Calculated properties

r2SCAN+U+rVV10 run on crednerite MnCuO2 finished: average volume per atom = 11.4 Å³/atom [measured: volume 11.38 Å³/atom (diffraction)]
r2SCAN+U run on ScMnNaO3 [#160] finished: volumetric mass density = 3.91 g/cm3, E_hull (compound itself excluded from the hull) = 17 meV/atom
r2SCAN+rVV10 run on Mn3TeCl10 [#34] (remark: the magnetic order is undecided) finished: site magnetic moment (max.) = 4.39 Bohr magnetons, saturation magnetic polarisation J_s = 0.18 T, energy of the lowest non-ferromagnetic order relative to the ferromagnetic state = -43 meV per magnetic atom
DFT (r2SCAN) run on Au2Cr2C [#164] finished: E_hull (compound itself excluded from the hull) = 84 meV/atom, D(E_F) = 0.31 per eV per atom
r2SCAN+rVV10 run on Cd4TeSe3 [#160] finished: formation energy from the elements = -0.66 eV/atom
DFT (r2SCAN) run on Na2Hg3Ge2 [R-3m] finished: magnetization M = 0.00 μ_B/atom
r2SCAN+rVV10 run on rucklidgeite (PbBi2Te4) [R-3m] finished: formation energy from the elements = -0.33 eV/atom [measured: formation enthalpy -150 kJ/mol]
DFT (r2SCAN) run on ZrBeTe [#164] finished: volumetric mass density = 5.86 g/cm3, E_hull (compound itself excluded from the hull) = 231 meV/atom, D(E_F) = 0.75 per eV per atom
DFT (r2SCAN) run on Sr3WCr2MnCu2 [P-3m1], no spin finished: formation energy from the elements = 0.22 eV/atom
r2SCAN+U+rVV10 run on TiBiSiO5 [#2] finished: volumetric mass density = 5.57 g/cm3, E_hull (compound itself excluded from the hull) = 107 meV/atom, D(E_F) = 0.00 per eV per atom
r2SCAN+U run on olivine CoPO4 finished: bulk modulus B = 64 GPa
r2SCAN+U+rVV10 run on MnAgSbO4F2 [#2] finished: formation energy from the elements = -1.72 eV/atom
r2SCAN+rVV10 run on VTaZrO7 [#11] finished: formation energy from the elements = -3.08 eV/atom
DFT (r2SCAN) run on CoNi5Si3 [Amm2] finished: average volume per atom = 10.7 Å³/atom
hybrid DFT (HSE06) run on TeS7 [#14] finished: calculated E_gap = 2.57 eV
DFT (r2SCAN) run on TaGaC [Pma2] finished: magnetization M = 0.00 μ_B/atom
DFT (r2SCAN) run on (2 1 1)-oriented Ni4CaP2 surface [#136], spin-unpolarized finished: work function φ = 3.88 eV
DFT (r2SCAN) run on VCr2GaN2 [#63] finished: site magnetic moment (max.) = 2.19 Bohr magnetons, saturation magnetic polarisation J_s = 0.00 T, absolute value of the spin polarization at E_F = 0.00 %
DFT (r2SCAN) run on Mg3O2 [#129] finished: volumetric mass density = 2.96 g/cm3, E_hull (compound itself excluded from the hull) = 27 meV/atom, cohesive energy per atom = 4.51 eV/atom, D(E_F) = 0.08 per eV per atom
DFT (r2SCAN) run on V2NbS [#63] finished: calculated E_gap = 0.00 eV
r2SCAN+U run on Ni3GeO5 [#12] finished: magnetization M = 0.00 μ_B/atom
hybrid DFT (HSE06) run on Co2AgO4 [#13] finished: site magnetic moment (max.) = 1.02 Bohr magnetons, saturation magnetic polarisation J_s = 0.00 T, energy of the lowest non-ferromagnetic order relative to the ferromagnetic state = -14 meV per magnetic atom
DFT (r2SCAN) run on ZnPd5Ni2 [#139] finished: average volume per atom = 13.7 Å³/atom
r2SCAN+rVV10 run on GaAuPd2O5 [#12] finished: volumetric mass density = 8.94 g/cm3, E_hull (compound itself excluded from the hull) = 34 meV/atom, cohesive energy per atom = 4.24 eV/atom, D(E_F) = 0.24 per eV per atom